We ran DFT-HSE06 on orthorhombic InAsO4 (Cmcm) and found that its average volume per atom is 13.2 Å^3/atom.

When the (20-1) surface of Be2Ge2As3P (C2) is calculated with r2SCAN+rVV10, the surface energy σ is 1.17 J/m^2.

When triclinic MoVCrO7 (P-1) is calculated with r2SCAN+U, with HSE06's ε∞, the εs is 8.0.

When tetragonal AlAgTe2 (P-4m2) is calculated with DFT-HSE06, the computed direct gap Eg^dir is 1.43 eV. Experimentally, AlAgTe2 (I-42d) has a band gap of 2.27 eV (300 K, room-temperature measurement quoted from Tell et al.).

When tetragonal Cu2Sr5O8 (I4/mmm) is calculated with strained cells' levels (r2SCAN, without spin-orbit coupling), the conduction-band deformation potential is 1.5 eV.

We ran DFT-r2SCAN on the (110) face of tetragonal Pt3YSi (P4mm) and found that its surface energy σ is 1.55 J/m^2.

When chalcopyrite-type CuPN2 is calculated with phonons at Γ and the response to a field (r2SCAN+rVV10), the static dielectric constant used in AMSET is 10.2 and the effective polar phonon frequency in energy units is 98 meV.

When InAl3P4 (P-43m) is calculated with DFT-HSE06, the computed direct gap Eg^dir is 2.40 eV, the computed E_gap with SO coupling is 2.36 eV, the ρ_calc is 3.06 g/cm3 and the E_compound − E_competing phases is 13 meV per atom.

When the (321) surface of CaZn11 (I41/amd) is calculated with DFT-r2SCAN, the surface energy σ is 1.11 J/m^2.

When InZr2S4 (P2/m) is calculated with r2SCAN+rVV10, from the Fermi surface, the average Drude plasma frequency is 2.85 eV.

When Mn3Ag (Pm-3m) is calculated with DFT-r2SCAN, the G-modulus is 42 GPa and the elastic modulus (E) is 108 GPa.

When triclinic AsTeSe2 (P1) (gap: HSE06, wavelength: 589, thickness: 500) is calculated with DFT-r2SCAN, the computed Kane energy EP of the lowest direct interband transition is 0.08 eV.